Simulation summary

CdSnPAs in R3m by PBEsol → V/N 26.7 Å³/atom
zinc monoxide (ZnO), uniaxial strain ε = -1.2% along [0001] by Tersoff (force field) → V/N 11.7 Å³/atom [lab value: unstrained ZnO (P63mc): volume = 11.80 Å³/atom (diffraction)]
lithium lead iron fluoride LiPbFeF6 in P-31c by PBE+U → V/N 14.4 Å³/atom
barium titanium lead oxide Ba2TiPbO6 in Amm2 by PBEsol → V/N 14.5 Å³/atom